Task: estimate the GGA-PBEsol result for TiWIr₆ (P6̄m2, no. 187).
Answer: elastic constant C33 717.2 GPa, elastic constant C44 181.7 GPa, Poisson's ratio (Hill average) 0.251, longitudinal speed of sound in a polycrystal 5.621 km/s, transverse speed of sound in a polycrystal 3.241 km/s and elastic Debye temperature 442.6 K

Task: estimate the r2SCAN meta-GGA result for Ni₃Co₄Ga (P4/mmm, no. 123).
Answer: net moment 1.1 μB/atom

Task: estimate the PET-OMat-S (machine-learned potential) result for SrPdAl2 (P21/m).
Answer: volume 22 Å³/atom

Task: estimate the PBEsol+SOC result for MgTaPd₆ (P4/mmm, no. 123).
Answer: density of states within about 0.2 eV of the Fermi level 0.485 states/eV per atom

Task: estimate the HSE06+D3(BJ) result for W₂VSnS₈ (Imm2, no. 44) (under biaxial strain of -2.25% in the (010) plane, other dimensions fixed) (remark: doubtful: the cells may be in different spin or electronic states, so their differences needn't come from the stated change).
Answer: net moment 0.1 μB/atom

Task: estimate the EAM (force field) result for W₅Ag₃ (C2/m, no. 12) (remark: without LO-TO splitting).
Answer: top optical phonon 214 cm-1

Task: estimate the SCAN+rVV10 result for C4H4Cl2HgN2O (P21/c) (at 4.5 GPa).
Answer: theoretical band gap 2.9 eV

Task: estimate the OFR2 result for ThBi (R3̄m, no. 166).
Answer: density of states within about 0.2 eV of the Fermi level 1.094 states/eV per atom and mean Fermi velocity 5.231 10⁵ m/s

Q: What does optB88-vdW give for CsCaSbCl₆ (P312, no. 149)?
A: The energy of formation is -1.9 eV/atom.

Task: estimate the r2SCAN meta-GGA result for Nb₃Co₈Pt (P3m1, no. 156) (at 12 GPa).
Answer: volume 12 Å³/atom

Task: estimate the GGA-PBEsol result for MoRu₄Al₃ (Fmmm, no. 69) (remark: doubtful: it relaxed to a cell whose proportions differ from the given one's by over 8%).
Answer: volume 14 Å³/atom

Task: estimate the r2SCAN+D3(BJ)-ATM result for C6H4F4Br2Bi2 (P-1).
Answer: mean electron mass 1.54 m_e

In the lab, unstrained TaNi3 (Pmmn) shows a volume of 12.22 Å³/atom (diffraction).
Task: estimate the PET-OMAD-S (machine-learned potential) result for TaNi₃ (Pmmn, no. 59) ((001) plane strained biaxially by -1.5%).
Answer: volume 12 Å³/atom

Task: estimate the GGA-PBEsol result for Si₃P₄ (P4̄3m, no. 215) (in the Si₃As₄ lattice).
Answer: mean electron mass 0.44 m_e

Task: estimate the GGA-PBEsol result for Mn3AsCl2Br (Pm).
Answer: volume 27 Å³/atom

Q: What does GGA-PBEsol give for LaCuAuGa₂ (I4̄m2, no. 119)?
A: The energy of formation is -0.6 eV/atom.

Q: What does SevenNet-0 (machine-learned potential) give for SrMg₂Ti₂O₇ (Cm, no. 8) (Cm configuration, 50% heteroatomic pairs)?
A: The bulk modulus is 130 GPa.

Q: What does r2SCAN meta-GGA give for Fe₇Pt₂Pd₅ (P4/mmm, no. 123) (remark: doubtful: it includes the strain energy of another functional's geometry)?
A: The energy of formation is -0.2 eV/atom.

Q: What does GFN1-xTB (tight binding) give for Ga4Al3As7 (R3) (at 4 GPa)?
A: The volume is 22 Å³/atom.

Task: estimate the mBJ result for MgHg₂S₃ (Cc, no. 9).
Answer: theoretical smallest direct gap 1.762 eV

Task: estimate the B3PW91 result for Ag2ZnSiSe2Te2 (C2) (+2% uniaxial strain along [100]).
Answer: theoretical band gap 1.5 eV

Task: estimate the GGA-PBEsol result for Sn₃Sb₂Se₆ (P3̄1m, no. 162) ([112̄0]–[0001] shear strain: +0.75%).
Answer: density of states within about 0.4 eV of the Fermi level 0.185 states/eV per atom, energy relative to the unstrained cell 0.129 meV/atom and shear stress 0.213 GPa

Experimentally, NiWO4 (P2/c) has an ordered moment of 2.25 μB (for Ni, by neutron diffraction, on a single crystal).
Q: What does HSEsol give for nickel(II) tungstate (P2/c, no. 13) (FM configuration)?
A: The largest spin moment on one atom is 1.690 μB.

Q: What does r2SCAN+rVV10 give for V₂CrRh₅ (Cm, no. 8) (remark: doubtful)?
A: The volume is 13 Å³/atom.